DFT results

Crystal	Space group	expt.	Theory	Result
Ag2GeSTe2	Cmc21	-	r²SCAN	a 13.21 Å; unit cell dimension b 7.401 Å; cell length c 6.863 Å; volumetric mass density 5.698 g/cm3; mean nearest-neighbor separation 2.471 Å
SiGe₇	P3m1, trigonal	-	HSE06	calculated VBM–CBM gap 0.69 eV
Ta₂Mo₂C₃	R3m, rhombohedral	-	optPBE-vdW	V/N 12.0 Å3/atom
CuBiW₂O₈	P1, triclinic	smallest direct gap = 1.91 eV (powder, UV-visible absorption)	HSEsol	calculated Eg^dir 2.565 eV